Simulation summary

Compound; Space group; Case; lab value; Method; Remark; Result
HfTi2N3Br3; Pmmn; -; -; PBE; -; energy of formation -1.46 eV per atom
KAgFeTe2; I-4m2; -; -; r²SCAN+rVV10; -; volume 28.4 Å³ per atom
Y5Ir2; C2/c; -; -; r2SCAN; -; Bader charge of Ir -3.18 e
Rb3ErO3; C2/m; -; -; r2SCAN; -; energy of formation -2.13 eV per atom
RhO2; Pa-3; -; -; r2SCAN; the crystal is unstable; energy to give off O2 1.87 eV per molecule
SmFeN2; Cmcm; -; -; r2SCAN; -; "density 7.30 g/cm³; energy above competing phases 36 meV/atom"
K2Mg2(CO3)3; P63/mmc; -; -; r²SCAN+rVV10, harmonic; -; "lowest optical phonon at Γ (negative if imaginary) by r2SCAN 24 cm⁻¹; highest phonon at Γ without the LO shift by r2SCAN 1467 cm⁻¹; lowest phonon among the waves that double the cell (negative if imaginary) by r2SCAN 14 cm⁻¹; most imaginary phonon (negative, or 0 if there is none) by r2SCAN 0 cm⁻¹; top of the phonon spectrum by r2SCAN 1597 cm⁻¹; mean phonon frequency by r2SCAN 534 cm⁻¹"
Mg3Ti4Nb2N9; I41/a; compare: mixture; -; PBEsol; -; "volume in PBEsol 9.72 Å³ per atom; formation energy in PBEsol -1.487 eV per atom"
rhombohedral perovskite potassium niobium oxide; -; -; -; r²SCAN+rVV10; -; net moment 0.00 μB per atom
LiMnF4; P21/c; -; -; r²SCAN+U; -; energy of formation -2.94 eV per atom
ThMg2; I4/mmm; -; ThMg2 (phase not stated): formation enthalpy = -7.5 kcal/mol (298 K); r2SCAN; -; energy of formation 0.02 eV per atom
GdTi2B6; Pmma; -; -; PBE; -; volume 10.0 Å³ per atom
MnMoN2; P63/mmc; -; -; r2SCAN; -; energy of formation -0.65 eV per atom
MgTiN2; R-3m; -; -; PBEsol, harmonic; -; "lowest optical phonon at Γ (negative if imaginary) by PBEsol 49 cm⁻¹; highest phonon at Γ without the LO shift by PBEsol 680 cm⁻¹; lowest phonon among the waves that double the cell (negative if imaginary) by PBEsol -100 cm⁻¹; most imaginary phonon (negative, or 0 if there is none) by PBEsol -100 cm⁻¹; top of the phonon spectrum by PBEsol 703 cm⁻¹"
Tl3AsI6; Fm-3m; -; -; r²SCAN+rVV10; -; net moment 0.00 μB per atom
Hg2FeWO6; P1; -; -; r²SCAN+U; -; calculated least direct gap 1.94 eV
PtPoO4; Pnna; -; -; r²SCAN+rVV10; -; volume 12.3 Å³ per atom
elpasolite Rb2NaGaF6; -; -; -; r2SCAN; -; "density 4.26 g/cm³; energy above competing phases -57 meV/atom; cohesive energy 4.16 eV/atom"
Ta12O7; Cmmm; no spin; -; PBE; -; "density 14.19 g/cm³; cohesive energy 7.68 eV/atom; states at Fermi level 0.49 per eV per atom"
harmunite (calcium ferrite); -; -; density = 4.81 g/cm³; r²SCAN+U; -; "density 4.80 g/cm³; energy above competing phases -8 meV/atom"
hafnium oxysulfide (HfOS); R-3m; -; -; HSE06; -; calculated least direct gap 3.75 eV
BaCd2Sn2; I4/mmm; -; -; r2SCAN; -; energy of formation -0.43 eV per atom
Gd2NiCu3; Pmc21; -; -; PBE; -; volume 18.0 Å³ per atom
glaserite-type K3ScV2O8; -; -; -; PBE; -; "density 2.93 g/cm³; energy above competing phases -22 meV/atom; cohesive energy 5.61 eV/atom"
AlVMoO7; Pnma; -; volume = 13.99 Å³/atom (293 K, diffraction); r2SCAN; -; volume 14.0 Å³ per atom
manganese selenate (MnSeO4); Cmcm; -; -; r2SCAN; -; "largest altermagnetic splitting 0.04 eV; mean altermagnetic splitting 0.011 eV; lead of the best altermagnetic order over the best other 4.1 meV per magnetic atom"
layered α-lithium aluminum oxide; -; -; -; PBEsol, Reuss's bound at 300 K; -; Reuss bulk modulus at 300 K by PBEsol 132 GPa
KNaZn2Sb2; P-3m1; -; -; r2SCAN; -; net moment 0.00 μB per atom
CaSi(OH)6; R3; compare: mixture; -; PBEsol against the same mixture; -; energy in PBEsol above the mixture of its competing phases 72 meV per atom
LiAlSnSe4; I-4; -; -; HSE06; -; calculated least direct gap 2.88 eV
NaBrF2; I-4m2; -; -; PBE; -; calculated band gap 2.40 eV
cobalt oxide hydroxide (CoO(OH)); P212121; -; CoO(OH) (P63/mmc): volume = 7.77 Å³/atom (diffraction); r2SCAN; -; volume 6.8 Å³ per atom